TiVO4 (space group C2/m) by r²SCAN+U+rVV10 => bulk modulus 182 GPa
CsCo$_3$O$_6$ (space group Cmcm) by DFT-r2SCAN => shear modulus 31 GPa, Young's modulus 81 GPa
PbMoSbO$_4$ (space group P4$_2$/m) by r²SCAN+U+rVV10 => bulk modulus 64 GPa
Li8Hf7N12 (space group C2/m) by DFT (LDA) => formation energy -1.62 eV per atom
PbTeSe$_3$ (space group R3c) by r²SCAN+rVV10 => bulk modulus 25 GPa
KSr$_2$Ni$_5$Ge$_5$ (space group P4/nmm) by DFT-PBEsol => density 5.64 g/cm³, energy above competing phases 27 meV/atom, states at Fermi level 0.62 per eV per atom
LaSi (space group Cmcm) by DFT-PBEsol => net magnetic moment 0.00 μB per atom
Cu$_3$Al$_5$As$_2$Se$_6$ (space group I$\bar{4}$3m) by r²SCAN+rVV10 => mean surface energy of the equilibrium shape 0.69 J/m², share of the equilibrium shape on its main form of face 99 %, flatness of the equilibrium shape 1, elongation of the equilibrium shape 1, sphericity of the equilibrium shape 0.91, formation energy of a 5 nm particle -0.580 eV per atom
K$_2$BeSiS$_4$ (space group Fddd) by DFT-r2SCAN => shear modulus 11 GPa, Young's modulus 29 GPa
SrCuC (space group P$\bar{3}$m1) by DFT-r2SCAN => shear modulus 29 GPa, Young's modulus 72 GPa
Mg$_{20}$BeSe$_{21}$ (space group P1) by HSEsol => net magnetic moment 0.00 μB per atom
YOI (space group P4/nmm) by PBEsol ΔSCF, scaled to measurement => estimated energy of Ce³⁺'s lowest 4f-5d absorption 3.22 eV
Ga$_4$Si$_3$P$_3$N$_{13}$ (space group P$\bar{4}$3n) by DFT-HSE06 => calculated least direct gap 4.33 eV
TiGeTe (space group P4/nmm), (001) surface by the study of adsorption in HSE06+D4 (starting from r²SCAN's structures) => adsorption energy of Cl by HSE06+D4 0.38 eV
Na2Ba7Si2S7 (space group P21/m) by r²SCANh => calculated least direct gap 2.17 eV, calculated band gap with spin-orbit coupling 2.13 eV, density 3.71 g/cm³, energy above competing phases 40 meV/atom
ScTi$_5$N$_4$(10$\bar{2}$) slab (space group C2/m) by DFT-r2SCAN => surface energy 1.83 J/m²
Y$_{15}$AgTi$_{15}$MoO$_{56}$ (space group R$\bar{3}$m) by DFT-r2SCAN => net magnetic moment 0.00 μB per atom
KNa(HNO$_3$)$_4$(NO$_3$)$_2$ (space group P1), treated as non-magnetic by r²SCAN+rVV10 => formation energy -0.68 eV per atom
LaIrSe$_3$ (space group Pnma), elements: metals by DFT-r2SCAN => energy of the cheapest swap of two unlike atoms 3.33 eV
In$_2$(CN$_2$)$_3$ (space group R$\bar{3}$c), Sn$_{In}$ center by r²SCAN, against HSE06's band edges => defect's donor level, below the conduction-band bottom 0.95 eV, defect's deepest level, from the nearer band edge 0.95 eV
V2Mo3Te10 (space group C2/m) by vdW-DF-cx => density 7.61 g/cm³, energy above competing phases 16 meV/atom, states at Fermi level 0.35 per eV per atom
Ti$_4$P$_3$(211) slab (space group I$\bar{4}$3d) by DFT-r2SCAN => surface energy 1.73 J/m²
normal spinel Mg$_2$TiO$_4$ by DFT-r2SCAN => bulk modulus 167 GPa [experimental value: bulk modulus 152 GPa (cubic inverse spinel, ultrasonic measurements)]
CuZn$_{23}$O$_{24}$ (space group C2/m) by r²SCANh => density 7.01 g/cm³, energy above competing phases 104 meV/atom
Li3GaGeSe5 (space group Cc) by r²SCAN+rVV10 => net magnetic moment 0.00 μB per atom
ZnBeSe$_2$ (space group Pmc2$_1$) by DFT-r2SCAN => density 4.85 g/cm³, cohesive energy 3.45 eV/atom
Na3Cd14RhTe16 (space group C2) by r²SCAN+rVV10 => largest atomic moment 1.27 μB, magnetisation 0.00 T, lead of parallel spins over the best other order -2 meV per magnetic atom
LuYCl$_6$(01$\bar{1}$2) slab (space group R$\bar{3}$), sites: 1 by the study of adsorption in the RPA (on RPBE's orbitals and r²SCAN's structures) => adsorption energy of CO in the RPA -0.52 eV
Ba$_6$Sb$_2$Te$_3$ (space group R$\bar{3}$c) by r²SCAN+rVV10 => calculated band gap 1.04 eV
ScAl$_{13}$As$_{14}$ (space group R3) by r²SCAN+rVV10 => density 3.71 g/cm³, energy above competing phases 54 meV/atom, cohesive energy 4.04 eV/atom
Zn$_7$Be$_{24}$GeTe$_{32}$ (space group P$\bar{4}$3m) by r²SCANh => volume 24.2 Å³ per atom
Hf(SeO$_3$)$_2$ (space group Pa$\bar{3}$) by r²SCAN+rVV10 => calculated band gap 4.89 eV